Computed values

Calculations on rhombohedral PbSiPAs (R3m) (at 2 GPa) with DFT (LDA) (remark: doubtful) yield a density of electronic states g(E) within roughly 0.2 eV on either side of the Fermi level of 0.275 states/eV per atom.

Calculations on rhombohedral Mo2N (R-3m) with DFT-r2SCAN yield a density of electronic states g(E) within roughly 0.2 eV on either side of the Fermi level of 0.540 states/eV per atom and an average v_F of 4.069 10⁵ m/s.

With SevenNet-l3i5 (machine-learned potential), we obtain for a sheet of AuBr (-1% biaxial strain in its plane) (remark: doubtful: it relaxed to a cell whose proportions differ from the given one's by over 8%; without LO-TO splitting) a highest optical phonon frequency at Γ of 220 cm⁻¹.

With DFT (LDA), we obtain for cubic Fe (Im-3m) (spins alternating (110) planes) (remark: doubtful: the cells may differ in a second way, such as a distortion that only some of them made, so their differences needn't come from the stated change) an atomic volume of 10 A^3/atom. In the lab, Fe (Im-3m) shows a volume of 11.78 Å³/atom (diffraction).

Calculations on hexagonal ordered Ta0.5Nb0.5C (P-6m2) with DFT-PBEsol yield a cell length a of 3.681 Å, a length of lattice vector c of 4.396 Å, a crystallographic density D_x of 9.587 g cm⁻³ and a mean nearest-neighbour (NN) spacing of 2.125 Å.

With DFT-r2SCAN, we obtain for NbO2 (Fm-3m) (at 6 GPa) a density of electronic states g(E) within roughly 0.2 eV on either side of the Fermi level of 1.154 states/eV per atom and an average v_F of 1.896 10⁵ m/s.

With DFT-HSE06, we obtain for Pb2SnTiO6 (R3m) a calculated E_gap of 4.1 eV.

Calculations on tetragonal La2CH2 (I-4m2) (at 2 GPa) with DFT-r2SCAN yield a cell length a of 4.158 Å, a length of lattice vector c of 14.27 Å, a crystallographic density D_x of 3.928 g cm⁻³, a mean nearest-neighbour (NN) spacing of 2.371 Å, a minimum distance from H to its nearest neighbors of 2.343 Å and a maximum first-shell H–neighbour separation r_max of 2.413 Å.

With PBE+D3(BJ), we obtain for As2S3 (C2/m) an atomic volume of 20 A^3/atom. Experimentally, As2S3 (P21/c) has a volume of 23.14 Å³/atom (diffraction).

With r2SCAN+SOC, we obtain for TaN (P63mc) a density of electronic states g(E) within roughly 0.2 eV on either side of the Fermi level of 0.182 states/eV per atom and an average v_F of 2.838 10⁵ m/s.

With DFT-PBEsol, we obtain for hexagonal AlVN2H (P-6m2) (+2% biaxial strain in the (0001) plane) a magnetic moment per atom of 0.2 μB per atom.

With DFT-PBEsol, we obtain for B2 NiMn (Pm-3m) a density of electronic states g(E) within roughly 0.2 eV on either side of the Fermi level of 0.796 states/eV per atom, an average v_F of 3.216 10⁵ m/s, a spin polarization around the Fermi energy of -63.87 % and a maximum local spin moment of 3.334 μB.

Calculations on Pd4GeSi3 (Pm) with DFT-PBEsol yield an average of the 10 shortest interatomic distances from the Pd site of 2.671 Å.

With PBE+D3(BJ), we obtain for trigonal ordered AlSe0.5S0.5 (P3m1) an atomic volume of 23 A^3/atom.

Calculations on tetragonal Hf2SeSH4 (P4/mmm) with DFT (LDA) (remark: doubtful: it includes the strain energy of another functional's geometry) yield a formation energy of -0.3 eV per atom.

Calculations on tetragonal PbGeO2 (P4/nmm) with MACE-MPA-0 (machine-learned potential) (remark: doubtful: it includes the strain energy of another functional's geometry) yield a formation energy of -1.1 eV per atom.

Calculations on WNb2C3 (P-3m1) (+2% biaxial strain in the (0001) plane, other dimensions held) with DFT-PBE (remark: doubtful) yield a strain energy of 19.25 meV per atom.

Calculations on Hf3Zr2O10 (R-3m) (+4.5% biaxial strain in the (10-10) plane) with DFT-PBEsol yield a conduction-band effective mass of 1.05 mₑ.

Calculations on cubic Pd4C (Pm-3m) with DFT-r2SCAN yield a formation energy of 0.2 eV per atom.

With HSE06@PBE, we obtain for rhombohedral ordered WSe0.25S1.75 (R3m) (-1% biaxial strain in the (0001) plane) a calculated direct band gap of 1.996 eV.

Calculations on trigonal WSiC2 (P3m1) (+0.75% biaxial strain in the (0001) plane) with DFT-PBE yield a calculated E_gap of 0.0 eV.

With LDA+SOC, we obtain for trigonal NbWS2Se2 (P3m1) a density of electronic states g(E) within roughly 0.2 eV on either side of the Fermi level of 0.467 states/eV per atom.

With DFT-PBEsol, we obtain for tetragonal Ba2AlTaO6 (P4/mmm) (remark: doubtful: it includes the strain energy of another functional's geometry) a formation energy of -3.0 eV per atom.

With DFT-r2SCAN, we obtain for tetragonal YSc2N3 (I4/mmm) (+2.4% biaxial strain in the (001) plane, other dimensions held) (remark: without LO-TO splitting) a highest optical phonon frequency at Γ of 595 cm⁻¹.